Computed values

DFT-HSE06 run on tetragonal lithium indium oxide finished: calculated band gap Eg = 3.40 eV; vs expt.: band gap = 4.0 eV (tetragonal, powder, UV-vis diffuse reflectance)
DFT-r2SCAN run on orthorhombic Mn14FeGa (#65) finished: calculated band gap Eg = 0.00 eV
evGW0 run on cubic boron arsenide (#216) finished: calculated band gap Eg = 2.11 eV; vs expt.: band gap = 1.82 eV (zincblende)
GW (G₀W₀@r²SCAN) run on rhombohedral ZnAlSbTe (#160), start: r²SCAN finished: calculated band gap Eg = 2.29 eV
DFT-HSE06 run on rhombohedral ordered Hg0.2Cd0.8S (#160) finished: calculated band gap Eg = 1.51 eV
DFT-r2SCAN run on orthorhombic NiCu3 (#65) finished: calculated band gap Eg = 0.00 eV; vs expt.: Cu0.75Ni0.25 (alloy, Fm-3m): band gap = 0 eV (metallic, no gap)
DFT-HSE06 run on monoclinic Ag2HgSiSe2S2 (#5) finished: calculated band gap Eg = 1.40 eV
DD-r²SCANH with spin-orbit coupling run on monoclinic BiScSe3 (#11) finished: calculated band gap Eg = 0.96 eV
PBE0 run on orthorhombic perovskite calcium zirconate finished: calculated band gap Eg = 6.43 eV
DD-r²SCANH with spin-orbit coupling run on AgGa(SO4)2 (C2/m) finished: calculated band gap Eg = 7.29 eV
DD-RSH-CAM with spin-orbit coupling run on trigonal PbCu2SiS4 (#154) finished: calculated band gap Eg = 1.87 eV; vs expt.: PbCu2SiS4 (α, trigonal): band gap = 1.69 eV
DFT-HSE06 run on Cu3GaTe4 (Pmn21) finished: calculated band gap Eg = 0.00 eV
DFT-HSE06 run on monoclinic Rb2WO4 (rubidium tungstate) (#12) finished: calculated band gap Eg = 6.25 eV
optB86b-vdW run on InSb4Te7 (P-3m1) finished: calculated band gap Eg = 0.00 eV
DFT-HSE06 run on rhombohedral Sc3InS6 (#146) finished: calculated band gap Eg = 2.41 eV
DFT-HSE06 run on trigonal Ra5Nb4O15 (#164) finished: calculated band gap Eg = 4.14 eV
DFT-HSE06 run on monoclinic Na3BiO4 (#13) finished: calculated band gap Eg = 2.59 eV; vs expt.: band gap = 2.61 eV (monoclinic, powder)
HSE06 with spin-orbit coupling run on trigonal HgP2 (#164) finished: calculated band gap Eg = 0.07 eV
DFT-r2SCAN run on orthorhombic Sm3GaO6 (#36) (remark: 4f levels left out) finished: calculated band gap Eg = 4.31 eV
DFT-HSE06 run on monoclinic Dy3BiO3 (#12) (remark: 4f levels left out) finished: calculated band gap Eg = 0.69 eV
r²SCAN+rVV10 run on orthorhombic Cd5OS4 (#36) finished: calculated band gap Eg = 1.15 eV
DFT-HSE06 run on SrCaTi2Ge2O10 (P21) finished: calculated band gap Eg = 4.53 eV
r²SCAN+rVV10 run on tetragonal CuAl2AsSe2 (#119) finished: calculated band gap Eg = 1.14 eV
DFT-HSE06 run on Mg2Si5N8 (Cc) finished: calculated band gap Eg = 4.69 eV